formula  symmetry  system  functional  remark  result  experiment
PuRhGa intermetallic  P6̄2m  -  mBEEF  not the ground state  density of states within about 0.2 eV of the Fermi level 2.320 states/eV per atom; spin polarisation near the Fermi level 74.43 %; largest spin moment on one atom 5.284 μB  -
Sr₂Au₆In intermetallic  Fm3̄m  at p = 1 GPa  BLYP  doubtful  density of states within about 0.2 eV of the Fermi level 0.241 states/eV per atom  -
MnNi3  I4/mmm  -  r²SCAN  -  density of states within about 0.2 eV of the Fermi level 0.606 states/eV per atom; spin polarisation near the Fermi level -59.76 %; largest spin moment on one atom 3.604 μB  MnNi3 (Pm-3m): ordered moment = 3.18 μB (for Mn, ordered alloy, average Mn moment)
ZrNb3AlN5  Imm2  -  TM  -  density of states within about 0.2 eV of the Fermi level 0.418 states/eV per atom  -
titanium nickel sulfide (Ti₃NiS₆)  R3̄  -3% strain applied along the [11̄00] axis  GFN1-xTB (tight binding)  doubtful: it relaxed to a cell whose proportions differ from the given one's by over 8%  density of states within about 0.2 eV of the Fermi level 2.036 states/eV per atom; energy relative to the unstrained cell 3.449 meV/atom; uniaxial stress, positive in tension -2.428 GPa  -
HfSnTe4  C2/m  -  TM  doubtful  density of states within about 0.2 eV of the Fermi level 0.356 states/eV per atom  -
Sc5Fe4Ga  P4/mmm  -  GGA-PBEsol  doubtful  density of states within about 0.2 eV of the Fermi level 1.056 states/eV per atom  -
Ru₂NiCu₅ intermetallic  P3m1  -  LDA  -  density of states within about 0.2 eV of the Fermi level 0.838 states/eV per atom  -
VRuGa intermetallic  P6₃/mmc  at the lattice parameters of VNiGa  HSE06  -  density of states within about 0.2 eV of the Fermi level 0.394 states/eV per atom; shear modulus (Hill average) 74.88 GPa; Young's modulus (Hill average) 207.9 GPa; elastic constant C11 539.6 GPa; elastic constant C12 337.2 GPa; elastic constant C13 143.2 GPa  -
lanthanum iron oxide (LaFeO₃)  Pm3̄m  at the lattice parameters of LaAlO₃  revTPSS  -  density of states within about 0.2 eV of the Fermi level 0.512 states/eV per atom; spin polarisation near the Fermi level -67.56 %; largest spin moment on one atom 2.299 μB  unstrained LaFeO3 (Pnma): ordered moment = 4.4 μB (for Fe, 110 K, neutron powder diffraction)
TiNi₃Au₂ intermetallic  Cmmm  -  BEEF-vdW  -  density of states within about 0.2 eV of the Fermi level 0.545 states/eV per atom  -
NiAl3  P63/mmc  on the lattice of IrAl3  rSCAN  -  density of states within about 0.2 eV of the Fermi level 0.503 states/eV per atom  -